{"compound": "Ga2AlSb3", "space_group": "P3m1", "method": "HSE06", "theoretical minimum direct energy gap [eV]": 0.960}
{"compound": "Rh₅Sc", "space_group": "No. 65", "method": "PBEsol+DMFT", "largest paramagnetic-state d-shell local moment at long times [μ_B]": 0.143, "maximum equal-time d-shell moment [μ_B]": 1.295, "quasiparticle mass enhancement factor m*/mb": 1.216}
{"compound": "Na3As-type K₃As", "space_group": "No. 194", "method": "PET-OMat-S (machine-learned potential)", "cell volume per atom [Å³/atom]": 38.7, "experiment": "volume 36.99 Å³/atom (diffraction)"}
{"compound": "Ba₂LiSbO", "space_group": "No. 123", "method": "MACE-MPA-0 (machine-learned potential)", "C44 [GPa]": 33.88, "isotropic Poisson ratio (VRH)": 0.230, "polycrystalline longitudinal elastic wave velocity vl [km/s]": 3.687, "isotropic aggregate VS [km/s]": 2.183, "Debye temperature ΘD from the average sound velocity [K]": 238.0}
{"compound": "Sn₃AuSr", "space_group": "No. 107", "method": "r²SCAN", "phonon-limited basal-plane resistivity at 300 K [uOhm cm]": 23.94, "phonon-induced electrical resistivity in the c direction at 300 K [uOhm cm]": 125.8, "electron-phonon interaction constant lambda": 0.595, "electron mean free path λ (300 K) [nm]": 7.428}
{"compound": "TaTiSi4", "space_group": "C2/m", "method": "PBEsol+DMFT", "largest paramagnetic-state d-shell local moment at long times [μ_B]": 0.107, "maximum equal-time d-shell moment [μ_B]": 1.637, "quasiparticle mass enhancement factor m*/mb": 1.063}
{"compound": "Pb₂AcNaSe₂S₂", "space_group": "No. 44", "method": "MACE-MPA-0 (machine-learned potential)", "maximum zone-centre phonon frequency ω_max of the modelled cell [cm⁻¹]": 202.2, "mixing energy relative to NaAcPb₂S₄ and NaAcPb₂Se₄ in the I4/mmm structure [meV atom⁻¹]": 4.179}
{"compound": "CuPdCaGe₂", "space_group": "No. 119", "method": "SevenNet-0 (machine-learned potential)", "cell volume per atom [Å³/atom]": 18.5}